First-principles data

MACE-MPA-0+D3(BJ) (machine-learned potential) gives CaSnO3 [R3m] a volume of 13.5 Å³/atom. Experimentally, CaSnO3 (Pm-3m) has a volume of 10.97 Å³/atom (diffraction). GGA-PBE predicts that In<sub>2</sub>AlN<sub>3</sub> [#156] has a volume of 14.2 Å³/atom. SevenNet-l3i5 (machine-learned potential) predicts that SrPbZr<sub>2</sub>O<sub>6</sub> [#25] has a lowest optical phonon at the zone centre (negative if imaginary) of 58.35 cm⁻¹. GGA-PBE predicts that Hf<sub>2</sub>Ti<sub>2</sub>CN<sub>3</sub> [#25] has a volume of 11.0 Å³/atom. PET-MAD-S 1.6 (machine-learned potential) predicts that B<sub>4</sub>NPSb<sub>2</sub> [#160] has a volume of 13.5 Å³/atom. GGA-PBEsol predicts that phenacite-type germanium(IV) nitride (P63/m symmetry prior to optimization) (remark: doubtful) has a formation energy of -0.16 eV/atom. When Ge3N4 (phase not stated) is measured, the formation enthalpy is -65.3 kJ/mol (298 K). GGA-PBE predicts that a two-dimensional (2D) nanosheet of iron(II) telluride (FeTe) has a magnetic moment of 0.97 μB/atom. GGA-PBE predicts that ordered Mg<sub>0.6</sub>Zn<sub>0.4</sub>O [#166] (at a pressure of 8 GPa) has a lattice constant a of 2.984 Å, a lattice constant c of 36.53 Å, a density of 5.017 g/cm³, a mean distance to the nearest neighbour of 2.102 Å, a shortest distance from Mg to its first shell of neighbours of 2.085 Å and a longest distance from Mg to its first shell of neighbours of 2.103 Å.